r2SCAN+U+rVV10 gives Fe2RuO3Cl4 in Immm a V/N of 17.1 Å³ per atom.

GGA-PBE gives CaCl2 in P42/mnm a magnetic moment of 0.00 μB per atom.

In experiments on BiTa7O19 (P-6c2), the volume is 12.43 Å³/atom (diffraction). r2SCAN+rVV10 predicts that BiTa7O19 in P-6c2, hexagonal has a V/N of 12.4 Å³ per atom.

HSE predicts that Mg2PoTe in Pbam, orthorhombic has a calculated smallest valence-to-conduction band separation at the same k-point of 2.54 eV.

r²SCAN predicts that BaFeNiSb2 in I-4m2, tetragonal has a maximum local magnetic moment of 2.81 Bohr magnetons, a saturation magnetisation μ_0M_s of 0.00 T, an absolute DOS spin polarization at EF of 0.0 % and an E(lowest non-FM order) − E(FM) of -144 meV per magnetic atom.

r²SCAN gives Ni5B in Cmcm, orthorhombic a V/N of 9.6 Å³ per atom.

r²SCAN gives RbNaNiAs2 in Cmcm, orthorhombic a mass density of 4.36 g/cm³, an energy relative to competing phases of -19 meV atom⁻¹ and an atomisation energy per atom of 2.96 eV per atom.

r²SCAN gives GdZnBr5 in P4/n a V/N of 32.2 Å³ per atom.

HSE gives Li7MgN3 in R-3m a calculated band gap of 2.70 eV.

r2SCAN+rVV10 gives CsI3 in R-3m, rhombohedral a magnetic moment of 0.00 μB per atom.

r²SCAN gives Ta5Sn2Si in I4/mcm a magnetic moment of 0.00 μB per atom.

r2SCAN+rVV10 gives CrSb3 in Im-3, cubic a mass density of 6.49 g/cm³, an energy relative to competing phases of 20 meV atom⁻¹, an atomisation energy per atom of 3.09 eV per atom and a total density of states (TDOS) at EF of 0.06 per eV per atom.

r²SCAN gives CoRhF6 in R-3, rhombohedral an enthalpy of formation of -1.99 eV per atom.

r2SCAN+U+V gives KCuMnS2 in I-4m2, tetragonal (element: Mn) an average Hubbard interaction ⟨U⟩ by the linear-response (LR) method at the r2SCAN level of 5.03 eV and a mean linear-response V (metal–ligand, r2SCAN) of 0.22 eV.

r²SCAN gives KSrRuO4 in P4/nmm, tetragonal a mass density of 4.93 g/cm³, an energy relative to competing phases of -27 meV atom⁻¹ and an atomisation energy per atom of 4.84 eV per atom.

GGA-PBE gives EuMg2As2 in P-3m1, trigonal a maximum local magnetic moment of 6.80 Bohr magnetons, a saturation magnetisation μ_0M_s of 0.67 T, an absolute DOS spin polarization at EF of 100 % and an E(lowest non-FM order) − E(FM) of 1 meV per magnetic atom.